Calculated properties

Task: estimate the DFT (PBEsol) result for TaNbCN (R-3m) (R-3m-ordered, unlike-pair fraction 25%).
Answer: DOS near EF (about ±0.4 eV) 0.310 states/eV per atom

Task: estimate the DFT-LDA result for HfZr2TaN4 (P3m1) (-1.5% (0001) biaxial strain).
Answer: DOS near EF (about ±0.4 eV) 0.333 states/eV per atom

Q: What does DFT-LDA give for CsK2 (P63/mmc) (-3% (0001) biaxial strain)?
A: The DOS near EF (about ±0.4 eV) is 0.816 states/eV per atom and the mean in-plane stress (negative in compression) is -0.266 GPa.

Task: estimate the PBE+rVV10L result for Fe2CoPt (Pmm2).
Answer: DOS near EF (about ±0.4 eV) 0.727 states/eV per atom, spin polarisation in the vicinity of the Fermi level -51.56 % and largest atomic spin magnetic moment 2.869 μ_B

Q: What does RPBE give for Cd3Zn3S5Se (Pmm2) (remark: doubtful)?
A: The DOS near EF (about ±0.4 eV) is 0.076 states/eV per atom.

Task: estimate the r2SCAN meta-GGA result for CoNi3Sn8 (P4/mmm).
Answer: DOS near EF (about ±0.4 eV) 0.351 states/eV per atom

Task: estimate the DFT (PBE) result for NiMnSb (I-4m2) (remark: not the ground state).
Answer: DOS near EF (about ±0.4 eV) 0.564 states/eV per atom and largest atomic spin magnetic moment 3.746 μ_B
When NiMnSb (F-43m) is measured, the ordered moment is 3.85 μB (for Mn, XMCD sum rules).

Task: estimate the DFT-LDA result for Si5C7 (Cm).
Answer: DOS near EF (about ±0.4 eV) 0.095 states/eV per atom

Task: estimate the TPSS result for LuSbAs (C2) (+3% uniaxial strain along [010]).
Answer: DOS near EF (about ±0.4 eV) 0.294 states/eV per atom

Task: estimate the DFT (PBEsol) result for Zr4Nb2C3N3 (P-3m1) (+3.6% strain along the [11-20] axis, no transverse cell relaxation).
Answer: DOS near EF (about ±0.4 eV) 0.307 states/eV per atom, strain energy Es 22.13 meV per atom and uniaxial stress (tension positive) 16.12 GPa

Task: estimate the DFT (PBE) result for Ti6GaAl5 (C2/m).
Answer: DOS near EF (about ±0.4 eV) 0.855 states/eV per atom

Task: estimate the DFT (PBEsol) result for MoHf2C3 (P63mc) (uniaxial strain ε = +4.5% along [11-20]).
Answer: DOS near EF (about ±0.4 eV) 0.637 states/eV per atom, strain energy Es 4.588 meV per atom and uniaxial stress (tension positive) 2.124 GPa

Q: What does DFT (PBEsol) give for Nb5N6 (P63/mcm) (remark: doubtful: the average over energy may be far from the value at the Fermi level itself, and can even change the other way)?
A: The DOS near EF (about ±0.4 eV) is 0.292 states/eV per atom.

Task: estimate the LAK result for MnFeAs (P4/nmm) (+3% uniaxial strain along [110], other dimensions held).
Answer: DOS near EF (about ±0.4 eV) 0.689 states/eV per atom and largest atomic spin magnetic moment 3.840 μ_B
Measurements on unstrained MnFeAs (P4/nmm) find an ordered moment of 3.6 μB (for Mn, neutron diffraction).

Task: estimate the rev-vdW-DF2 result for FeNiSSe (Pmm2) (+1% (001) biaxial strain).
Answer: DOS near EF (about ±0.4 eV) 0.736 states/eV per atom, largest atomic spin magnetic moment 1.983 μ_B, strain energy Es 1.060 meV per atom and mean in-plane stress (negative in compression) 1.102 GPa

Q: What does DFT-LDA give for AgCuO4 (Imma) (uniaxial strain ε = +1% along [010])?
A: The DOS near EF (about ±0.4 eV) is 0.759 states/eV per atom and the largest atomic spin magnetic moment is 0.009 μ_B.

Task: estimate the GFN1-xTB (tight binding) result for ordered Si1.5Ge0.5C (Cmc21) (P = 4 GPa) (remark: doubtful: it relaxed to a cell whose proportions differ from the given one's by over 8%).
Answer: DOS near EF (about ±0.4 eV) 0.287 states/eV per atom

Q: What does DFT-LDA give for Co2Ni3Si10 (Immm) (uniaxial strain ε = +1.5% along [100]) (remark: doubtful: the average over energy may be far from the value at the Fermi level itself, and can even change the other way)?
A: The DOS near EF (about ±0.4 eV) is 0.180 states/eV per atom.

Q: What does DFT (PBEsol) give for TiV2NbO8 (Immm) ([100]–[001] shear strain: +2.25%)?
A: The DOS near EF (about ±0.4 eV) is 0.467 states/eV per atom, the spin polarisation in the vicinity of the Fermi level is 85.81 %, the largest atomic spin magnetic moment is 1.029 μ_B, the strain energy Es is 1.727 meV per atom and the tangential stress is 2.372 GPa.

Task: estimate the r2SCAN meta-GGA result for Hf2ZrNbO8 (P-4m2) (-0.75% uniaxial strain along [110]) (remark: doubtful: the average over energy may be far from the value at the Fermi level itself, and can even change the other way).
Answer: DOS near EF (about ±0.4 eV) 0.259 states/eV per atom

Q: What does DFT (PBE) give for TaW3S4Se4 (P3m1)?
A: The DOS near EF (about ±0.4 eV) is 0.183 states/eV per atom.

Q: What does rev-vdW-DF2 give for AlBP2 (P-62m) (remark: doubtful)?
A: The DOS near EF (about ±0.4 eV) is 0.085 states/eV per atom.

Q: What does DFT (PBE) give for W5GeSi9 (Fmm2) (-1.6% uniaxial strain along [010]) (remark: doubtful: the average over energy may be far from the value at the Fermi level itself, and can even change the other way)?
A: The DOS near EF (about ±0.4 eV) is 0.152 states/eV per atom.

Task: estimate the r2SCAN meta-GGA result for CrTaC2 (R-3m) (nonmagnetic calculation) (remark: doubtful).
Answer: DOS near EF (about ±0.4 eV) 0.727 states/eV per atom